First-principles data

PET-OMat-S (machine-learned potential) predicts that PdCoTiZr in #99 has a bulk modulus of 146 GPa. optB88-vdW gives Ge_Ta (13-fold site) in Ta₂Se in #129 (6.25% Ge) a density of states within about 0.4 eV of the Fermi level of 0.503 states/eV per atom. PET-OMAD-S (machine-learned potential) gives the (100) face of MoTa₄ in #87 (7.3 Å film) a surface energy of 3.13 J/m2. GGA-PBEsol predicts that Au₃LaSr in #63 has a density of states within about 0.2 eV of the Fermi level of 0.524 states/eV per atom. PET-OMAD-S (machine-learned potential) gives the (101) face of Zn₂GeTe₄ in #121 (10.6 Å film) a surface energy of 0.28 J/m2. r²SCAN predicts that Ga₄Ba₃Si₂ in #12 has a density of states within about 0.4 eV of the Fermi level of 0.419 states/eV per atom. GGA-PBEsol predicts that CoNi4Cu in P4/mmm has a lowest optical phonon at the zone centre (negative if imaginary) of 114.6 cm⁻¹. r²SCAN predicts that GaRhZr₄ in #97 has an energy of formation of -0.56 eV/atom. r²SCAN predicts that Mn_Zn (site 2 of 3) in Zn₃HgCd₃Te₇ in #8 (1 in 9) has a net spin moment of the cell of 5 μB and a largest spin moment on one atom of 4.492 μB. PET-MAD-S 1.6 (machine-learned potential) gives Al₄PdY₅ in #123 a shear modulus (Hill average) of 33.96 GPa, a Young's modulus (Hill average) of 86.70 GPa, an elastic constant C11 of 94.81 GPa, an elastic constant C12 of 49.28 GPa, an elastic constant C13 of 52.35 GPa and an elastic constant C33 of 84.36 GPa. SevenNet-l3i5 (machine-learned potential) gives Ge_Si (site 1 of 5) in NiCo₂VSi₅ in #156 (1 in 20) a substitution energy of 0.59 eV. DFT-LDA predicts that the (112̄0) face of GaTl₂LiF₆ in #164 (8.8 Å film) (remark: doubtful: it includes the strain energy of another functional's geometry) has a surface energy of 0.22 J/m2. r²SCAN predicts that RbAgC2 in P4/mmm has a lattice constant a of 4.499 Å, a lattice constant c of 5.290 Å, a density of 3.372 g/cm³, a mean distance to the nearest neighbour of 1.937 Å and a mean distance from Rb to its 8 nearest neighbours of 3.241 Å. r2SCAN+SOC gives Nbᵢ× in ordered Ta₀.₅Nb₀.₅C in #187 (32-atom cell) a density of states within about 0.4 eV of the Fermi level of 0.377 states/eV per atom. DFT-LDA gives Co in Fm-3m a density of states within about 0.2 eV of the Fermi level of 1.190 states/eV per atom, a mean Fermi velocity of 3.627 10⁵ m/s, a spin polarisation near the Fermi level of -61.70 %, a largest spin moment on one atom of 1.569 μB, a magnetocrystalline anisotropy (positive for an easy axis) of 0.000 meV/atom and a magnetocrystalline anisotropy per volume (positive for an easy axis) of 0.000 MJ/m³. When it is measured, the magnetic anisotropy constant is -0.07 MJ/m³ (fcc, 298 K). When Co (cubic close-packed (fcc), nanocrystalline, Fm-3m) is measured, the ordered moment is 1.8 μB (film, 21.6 nm, for Co, 300 K, SQUID magnetometry). MACE-MPA-0 (machine-learned potential) predicts that Ag_Ni in NiTi₂ in #227 (1 in 8) has a substitution energy of 1.39 eV.